First-principles data

1. rhombohedral F4NaSb (space group R-3m, rhombohedral): rev-vdW-DF2 (remark: doubtful) CBM effective mass 1.48 m_0
2. tetragonal CSb4Zr4 (space group I4/mmm, tetragonal), on the lattice of Zr4CAs4: DFT-PBEsol avg. NN distance r_NN 2.484 Å, average first-shell bond length around the Sb site 2.704 Å
3. scheelite-type O4SiZr, +1% biaxial strain in the (001) plane: DFT-PBE volume 10.2 Å³/atom [experiment: unstrained O4SiZr (I41/a): volume = 9.81 Å³/atom (diffraction)]
4. trigonal MgMn5S3Se3 (space group P3m1, trigonal), +1.5% biaxial strain in the (10-10) plane: DFT-PBE maximum local spin moment 4.407 Bohr magnetons, E_strained − E_unstrained 2.203 meV/atom, avg. in-plane stress (+ = tension) 1.033 GPa